When cubic GaCdSc2 (space group Fm-3m) is calculated with GGA-PBEsol, the V/N is 19.6 Å³/atom.

We ran GGA-PBEsol on trigonal In2Ag3 (space group P-3m1) (remark: without LO-TO splitting) and found that its highest Γ-point phonon frequency is 165 cm⁻¹.

We ran r2SCAN meta-GGA on triclinic ScSnRbF6 (space group P1) (remark: doubtful) and found that its effective mass of electrons is 1.07 m_e.

When cristobalite-type aluminum orthophosphate (space group I-4) (-1% biaxial strain in the (001) plane) is calculated with HSE06 hybrid DFT, the strain along the (001) plane normal is 0.460 %.

In experiments on unstrained Si3N4 (cubic spinel, Fd-3m), the band gap is 4.8 eV (powder, soft X-ray absorption and emission spectroscopy). We ran r2SCAN+D4 on β-trisilicon tetranitride (+2.25% shear strain between [0001] and [11-20]) and found that its calculated minimum direct band gap is 5.223 eV.

We ran mBJ on monoclinic ordered Cd0.5Hg0.25Zn0.25S0.75Se0.25 (space group Pm) and found that its hole eff. mass (directional harmonic avg.) is 0.526 m_e.

When trigonal Zn3Hg2MgTe6 (space group P3m1) is calculated with r2SCAN meta-GGA, the V/N is 31.7 Å³/atom.

When stannite Cu2MnSnS4 (space group I-42m) is calculated with PET-OMat-S (machine-learned potential) (remark: without LO-TO splitting), the highest Γ-point phonon frequency is 317 cm⁻¹.